Crystal & Symmetry & Functional & Remark & Computed E_gap [eV] & lab value \\
\hline
Hf₂TiO₆ (hafnium titanium oxide) & P4₂/mnm & r2SCANh & - & 4.01 & - \\
ordered BeGe₀.₅Si₀.₅N₂ & I-4 & HSE06 & - & 4.72 & - \\
ytterbium difluoride & Fm-3m & HSE06 & - & 1.97 & - \\
Ba₂TeO₅ & C2/c & HSE06 & - & 4.42 & - \\
Sr₃Ta₂O₈ (strontium tantalum oxide) & R-3m & r2SCANh & - & 5.70 & - \\
VCrAlC (vanadium chromium aluminum carbide) & P-3m1 & r²SCAN & - & 0.00 & - \\
BiZn₂VO₆ (bismuth zinc vanadium oxide) & P-1 & HSE06 & - & 4.05 & band gap 2.4 eV (powder, diffuse reflectance) \\
Tb2MgS4 & Fd-3m & HSE06 & 4f levels left out & 2.65 & - \\
Ce3Th4O14 & C2/m & HSE06 & - & 3.47 & - \\
Ag₂HgSiTe₂Se₂ & C2 & HSE06 & - & 1.24 & - \\
LiP5 & Pna21 & HSE06+D3 & - & 1.71 & - \\
Bi₂O₂(C₄O₄) & C2/m & HSE06 & - & 2.89 & - \\
AgHg2AlTe4 & I-42m & HSE06 & - & 0.91 & - \\
TlTaO4 & P2/c & r2SCANh & - & 3.58 & - \\
Bi₃In₅S₁₂ (bismuth indium sulfide) & P-1 & HSE06 & - & 2.13 & - \\
KZnSb (potassium zinc antimonide) & P-6m2 & HSE06 & - & 1.19 & - \\
Cu₂ZnO₄ (copper zinc oxide) & I4₁/a & r2SCAN+U & - & 0.88 & - \\
rhombohedral lanthanum tungsten nitride & - & DD-RSH-CAM with spin-orbit coupling & - & 1.74 & band gap 1.2 eV (powder) \\
Ti₂TaSi₂ (titanium tantalum silicide) & P4/mbm & r²SCAN & - & 0.00 & - \\
Ga₄Se₃ (gallium selenide) & Pnnm & HSE06 & - & 1.09 & - \\
Ag2HgSiSe4 & Pmn21 & HSE06 & - & 1.02 & - \\
CuGeAsTe & R3m & HSE06 & - & 0.00 & - \\
YMoN₂ (yttrium molybdenum nitride) & P-1 & DD-r2SCANH with spin-orbit coupling & - & 0.54 & - \\
YAlCO & P63mc & r²SCAN & - & 1.67 & - \\
Cu₂BeSnTe₄ (copper beryllium tin telluride) & I-4 & HSE06 & - & 0.74 & - \\
YAlSe₃ (yttrium aluminum selenide) & Pm & HSE06 & - & 2.49 & - \\
Ce6ScO12 & R-3 & HSE06 & - & 0.18 & - \\
Rb₂KMoCl₆ (rubidium potassium molybdenum chloride) & Fm-3m & HSE06 & - & 3.61 & - \\
Sr2Ni & C2/m & r2SCAN+rVV10 & - & 0.00 & - \\
KAg₂SbS₄ & I-42m & HSE06 & - & 1.41 & - \\
HgNiO₂ (mercury nickel oxide) & R-3m & r²SCAN & - & 0.82 & - \\
ZnIn2Se4 & I-4 & HSE06 with spin-orbit coupling & - & 1.80 & band gap 1.82 eV (defect chalcopyrite, photoelectric) \\